DFT results

1. 1T-niobium ditelluride (P3̄m1), [11̄00], [0001] shear strain component = +1.12%: LDA calculated band gap Eg 0.00 eV [measured: unstrained NbTe2 (C2/m): band gap = 0 eV (a metal, no gap)]
2. orthorhombic LaScO3 (Pnma), +4.5% uniaxial strain along [100], other dimensions held: MACE-MPA-0 (machine-learned potential) E(ε) − E(0) 19.82 meV atom⁻¹, σ_uniaxial (tensile > 0) 10.22 GPa
3. cobalt (Co) (Fm3̄m), ferromagnetic order: PBEsol a 3.464 Å, ρ_calc 9.415 g/cm³, average nearest-neighbor distance 2.450 Å [measured: Co (fcc, Fm-3m): density = 8.8 g/cm³ (298 K); Co (α, fcc, Fm-3m): a = 3.545 Å (above 422 C)]
4. AgBiO2 (C2/c), on the lattice of NaBiO2: PBE calculated band gap Eg 0.79 eV
5. Sr2HgP2 (Ibam): PET-OMat-S (machine-learned potential) bulk modulus 46 GPa
6. alpha-silicon nitride (P31c), +1% (112̄0) biaxial strain, out-of-plane dimension fixed: GFN1-xTB (tight binding) (remark: doubtful) hole eff. mass (directional harmonic avg.) 3.508 m₀
7. AgLiTa₂O₆ (Cmmm), P = 12 GPa: PBE a 7.581 Å, unit cell dimension b 7.636 Å, unit-cell parameter c 3.919 Å, ρ_calc 8.384 g/cm³, average nearest-neighbor distance 2.052 Å, minimum first-shell distance around Ag 2.412 Å
8. ZrTi₃O₈ (P4̄m2), uniaxial strain ∥ [001]: -1.5%: rigid-ion Morse (force field) volume per atom 12.1 Å³/atom
9. KLi₇Mn₂O₆ (C2/m): PBE+U calculated band gap on the k-point mesh, which may exceed the true gap (0 if below 0.1 eV) 1.23 eV
10. HfTiZr₂O₈ (P1̄), (001) in-plane biaxial strain of +1.5%: MACE-MPA-0 (machine-learned potential) volume per atom 12.7 Å³/atom
11. potassium fluoride (KF) (Fm3̄m): MACE-MPA-0 (machine-learned potential) volume per atom 19.9 Å³/atom [measured: volume = 19.11 Å³/atom (diffraction)]
12. Cd₃S₂Se (P3̄m1), (101̄0) in-plane biaxial strain of +0.5%: r²SCAN (remark: doubtful: it includes the strain energy of another functional's geometry) E(ε) − E(0) -0.864 meV atom⁻¹
13. delafossite AgAlO2 (R-3m), -3.6% uniaxial strain along [0001], other dimensions held: HSE06@PBE calculated band gap Eg 3.23 eV [measured: unstrained AgAlO2 (3-layer polytype, R-3m): band gap = 3.2 eV (powder, diffuse reflectance)]
14. rutile (titanium dioxide), uniaxial strain ∥ [001]: -1%: PBE a 4.663 Å, unit-cell parameter c 2.938 Å, ρ_calc 4.153 g/cm³, average nearest-neighbor distance 1.953 Å, minimum first-shell distance around Ti 1.953 Å, longest center-to-vertex distance in the Ti coordination polyhedron 2.010 Å [measured: unstrained TiO2 (rutile, P42/mnm): a = 4.594 Å, density = 4.26 g/cm³ (specific gravity)]
15. Au₂In₃Sn (R3m): PET-OMAD-S (machine-learned potential) polycrystalline shear modulus in the Voigt-Reuss-Hill approximation 12.12 GPa, E_VRH 34.31 GPa, elastic stiffness constant C11 83.55 GPa, elastic stiffness constant C12 59.60 GPa, elastic stiffness constant C13 59.76 GPa, elastic stiffness constant C33 83.70 GPa
16. gallium (Ga) (Cmce), (100) in-plane biaxial strain of +0.5%: LAK D(E) averaged from about 0.2 eV below to about 0.2 eV above EF 0.168 states/eV per atom, mean Fermi speed 8.436 10⁵ m/s
17. GeSi₃O₈ (Pmmm): PW91 E_form -2.30 eV/atom
18. TaW₂O₈ (Amm2), uniaxial strain ∥ [010]: +0.8%: PET-OMat-S (machine-learned potential) E(ε) − E(0) 0.877 meV atom⁻¹, σ_uniaxial (tensile > 0) 2.801 GPa
19. EuPt₃ (Fm3̄m): PBEsol E_form -0.39 eV/atom
20. MgCdSTe (P3m1), +1% biaxial strain in the (0001) plane: PW91 lowest Γ-point phonon frequency excluding acoustic modes (imaginary reported as negative) 42.47 cm⁻¹
21. thorianite (thoria), (001) in-plane biaxial strain of -2%: PBEsol+D3(BJ)-ATM lowest Γ-point phonon frequency excluding acoustic modes (imaginary reported as negative) 311.4 cm⁻¹, orientationally averaged electronic relative permittivity εr,∞ 4.948, n_avg (long-wavelength limit, mean over directions) 2.224, birefringence Δn (ne − no) 0.038 [measured: unstrained ThO2 (Fm-3m): electronic permittivity = 4.7 (295 K, infrared ellipsometry); unstrained ThO2 (fluorite, Fm-3m): refractive index = 2.15]
22. CaF2 (Fm-3m), +1% uniaxial strain along [001]: PBE+D3(BJ) volume per atom 13.7 Å³/atom [measured: unstrained CaF2 (Fm-3m): volume = 13.50 Å³/atom (100 K, diffraction)]
23. InScNP (P3m1): PBE a 3.836 Å, unit-cell parameter c 6.230 Å, ρ_calc 4.283 g/cm³, average nearest-neighbor distance 2.282 Å, minimum first-shell distance around N 2.213 Å, longest center-to-vertex distance in the N coordination polyhedron 2.236 Å
24. InAl₂P₃ (P3m1), P = 6 GPa: HSE06 calculated Eg^dir 2.930 eV
25. ditungsten nitride (W₂N) (P3̄m1): PBE volume per atom 12.4 Å³/atom
26. cobalt aluminide (CoAl) (Pmm2), uniaxial strain ∥ [001]: -1.5%: PBE magnetic moment 0.39 μ_B/atom
27. TiW (Cmmm), +2.4% uniaxial strain along [001]: EAM (force field) E(ε) − E(0) 7.472 meV atom⁻¹, σ_uniaxial (tensile > 0) 5.885 GPa
28. AgCuO (Cmme): PBE+U calculated band gap Eg 0.48 eV
29. Ni₅Te₈ (C2/m): PET-OMat-S (machine-learned potential) bulk modulus 64 GPa
30. lithium aluminum oxide (LiAlO₂) (R3̄m): PBE E_form -2.51 eV/atom [measured: LiAlO2 (phase not stated): formation enthalpy = -1188.7 kJ/mol (298 K)]
31. Ga₃AlN₂As₂ (Cmm2), +2% (001) biaxial strain, out-of-plane dimension fixed: MACE-MPA-0 (machine-learned potential) (remark: doubtful: it relaxed to a cell whose proportions differ from the given one's by over 8%) E(ε) − E(0) 5.978 meV atom⁻¹, mean in-plane stress (negative in compression) 2.809 GPa
32. SrCu3AuSb2 (R3m): MACE-MPA-0 (machine-learned potential) elastic stiffness constant C11 109.4 GPa, elastic stiffness constant C12 50.51 GPa, elastic stiffness constant C13 45.63 GPa, elastic stiffness constant C33 82.50 GPa, elastic stiffness constant C44 -14.33 GPa